Calculated properties

Calculations on Mo1 Re1 S4 (space group P-3m1, #164) (external pressure of 1.5 GPa) with DFT-LDA yield a density of states within about 0.4 eV of the Fermi energy of 0.552 states/eV per atom.
Calculations on Au2 Mn1 Pt9 (space group P4/mmm, #123) (-1.5% (100) biaxial strain) with optB88-vdW yield a density of states within about 0.4 eV of the Fermi energy of 0.933 states/eV per atom, a spin polarisation in the vicinity of the Fermi level of 7.29 % and a maximum atom-resolved spin moment of 3.618 Bohr magnetons.
With HISS+SOC, we obtain for O3 Sr2 Y1 (space group P-3m1, #164) (P-3m1 configuration, 17% heteroatomic pairs) a density of states within about 0.4 eV of the Fermi energy of 0.162 states/eV per atom.
Calculations on Ag1 Al5 Ir1 Y1 (space group C2/m, #12) (-2% axial strain in the [010] direction) with hybrid DFT (HSE06) yield a density of states within about 0.4 eV of the Fermi energy of 0.278 states/eV per atom, an energy difference ΔE with respect to the unstrained lattice of 2.924 meV/atom and a uniaxial stress (+ tensile, − compressive) of -2.788 GPa.
With WC, we obtain for Ag2 Ba1 (space group Imma, #74) (cell parameters taken from BaZn<sub>2</sub>) a density of states within about 0.4 eV of the Fermi energy of 0.456 states/eV per atom.
With DFT-LDA, we obtain for Cu2 Fe2 O5 Se2 Sr3 (space group I4/mmm, #139) a density of states within about 0.4 eV of the Fermi energy of 0.357 states/eV per atom, a spin polarisation in the vicinity of the Fermi level of -26.90 % and a maximum atom-resolved spin moment of 2.992 Bohr magnetons. When it is measured, the ordered moment is 3.6 μB (for Fe, 2 K, neutron powder diffraction).
With optPBE-vdW, we obtain for In1 N2 Y3 (space group P6<sub>3</sub>/mmc, #194) a density of states within about 0.4 eV of the Fermi energy of 0.382 states/eV per atom.
Calculations on As4 Ba2 Cr4 N1 (space group Pmmm, #47) (AFM, alternating (100) planes) with SCAN+rVV10 yield a density of states within about 0.4 eV of the Fermi energy of 0.280 states/eV per atom, a spin polarisation in the vicinity of the Fermi level of -42.33 % and a maximum atom-resolved spin moment of 3.474 Bohr magnetons.
Calculations on Co1 Fe5 Ga2 (space group Pbam, #55) with DFT (r2SCAN) yield a density of states within about 0.4 eV of the Fermi energy of 0.456 states/eV per atom, a spin polarisation in the vicinity of the Fermi level of -30.79 % and a maximum atom-resolved spin moment of 2.706 Bohr magnetons.
Calculations on Au8Ag3 (space group C2/m) (+3% biaxial strain in the (001) plane, other dimensions held) with DFT (r2SCAN) yield a density of states within about 0.4 eV of the Fermi energy of 0.258 states/eV per atom, an energy difference ΔE with respect to the unstrained lattice of 25.55 meV/atom and a direction-averaged in-plane stress σ<sub>ip</sub> (positive for tension) of 7.074 GPa.
Calculations on Cr2Al (space group P-3m1) (spins up-up-down) with hybrid DFT (HSE06) yield a density of states within about 0.4 eV of the Fermi energy of 0.389 states/eV per atom and a maximum atom-resolved spin moment of 0.000 Bohr magnetons. In the lab, Cr2Al (I4/mmm) shows an ordered moment of 0.95 μB (for Cr).
Calculations on Hf1 Nb1 Se4 (space group P-3m1, #164) with optB88-vdW yield a density of states within about 0.4 eV of the Fermi energy of 0.399 states/eV per atom.